{"formula": "MgPt3", "sg": "Pm-3m", "xc": "r²SCAN", "lattice constant a [Å]": 3.929, "experiment": "a = 3.906 Å (Cu3Au type)"}
{"formula": "Zr2NbAu", "sg": "P4/mmm", "xc": "r²SCAN", "lattice constant a [Å]": 3.446, "lattice constant c [Å]": 6.727, "density [g/cm³]": 9.817, "mean distance to the nearest neighbour [Å]": 2.949, "shortest distance between two atoms [Å]": 2.937}
{"formula": "Ti3Co5B2", "sg": "P4/mbm", "xc": "r²SCAN", "lattice constant a [Å]": 8.354, "lattice constant c [Å]": 3.046, "experiment": "a = 8.489, c = 3.038 Å (diffraction)"}
{"formula": "Pb5Sn3SeTe7", "sg": "R3m", "case": "Sb dopant on a Te site (site 5 of 7), 14.3% Sb substitution", "xc": "r²SCAN", "lattice constant a [Å]": 4.509, "lattice constant c [Å]": 89.30, "mean distance from the doped site to its 6 nearest neighbours [Å]": 3.123, "change in volume per atom [%]": -1.337}
{"formula": "Na3NbS2Se2", "sg": "Fmm2", "case": "Sb dopant on a Se site, on 1 of 8 sublattice sites", "xc": "GGA-PBEsol", "lattice constant a [Å]": 9.314, "lattice constant b [Å]": 11.00, "lattice constant c [Å]": 7.571, "mean distance from the doped site to its nearest neighbour [Å]": 2.690, "change in volume per atom [%]": 2.051}
{"formula": "TaNb2C3", "sg": "C2/m", "case": "O dopant on a C site (site 1 of 2), on 1 of 18 sublattice sites", "xc": "r²SCAN", "lattice constant a [Å]": 5.483, "lattice constant b [Å]": 9.501, "lattice constant c [Å]": 5.490, "mean distance from the doped site to its 6 nearest neighbours [Å]": 2.375, "change in volume per atom [%]": 0.309}
{"formula": "IrCuZn6", "sg": "Pmm2", "case": "Li dopant on a Zn site (site 1 of 4), on 1 of 24 sublattice sites", "xc": "r²SCAN", "lattice constant a [Å]": 4.257, "lattice constant b [Å]": 5.311, "lattice constant c [Å]": 4.745, "mean distance from the doped site to its 12 nearest neighbours [Å]": 2.656, "change in volume per atom [%]": -0.282}
{"formula": "L10 FePt", "sg": "P4/mmm", "case": "In substituting for Fe, 1 in 16", "xc": "r²SCAN", "lattice constant a [Å]": 2.749, "lattice constant c [Å]": 3.743, "mean distance from the doped site to its 12 nearest neighbours [Å]": 2.785, "change in volume per atom [%]": 1.702}
{"formula": "La2Ni2Ga", "sg": "P4/mbm", "case": "Fe dopant on a Ni site, on 1 of 12 sublattice sites", "xc": "r²SCAN", "lattice constant a [Å]": 7.355, "lattice constant c [Å]": 3.903, "mean distance from the doped site to its 9 nearest neighbours [Å]": 2.841, "change in volume per atom [%]": -0.087}
{"formula": "MgLaSn2", "sg": "I-42m", "case": "Y dopant on a La site (12-fold site), on 1 of 8 sublattice sites", "xc": "r²SCAN", "lattice constant a [Å]": 8.349, "lattice constant c [Å]": 12.47, "mean distance from the doped site to its 12 nearest neighbours [Å]": 3.391, "change in volume per atom [%]": -1.096}
{"formula": "Ti4NbCN4", "sg": "R-3m", "xc": "r²SCAN", "lattice constant a [Å]": 3.022, "lattice constant c [Å]": 37.39}
{"formula": "2H-CuAlO2", "case": "Tl dopant on an Al site, on 1 of 18 sublattice sites", "xc": "r²SCAN", "lattice constant a [Å]": 2.882, "lattice constant c [Å]": 11.31, "mean distance from the doped site to its 6 nearest neighbours [Å]": 2.175, "change in volume per atom [%]": 2.777}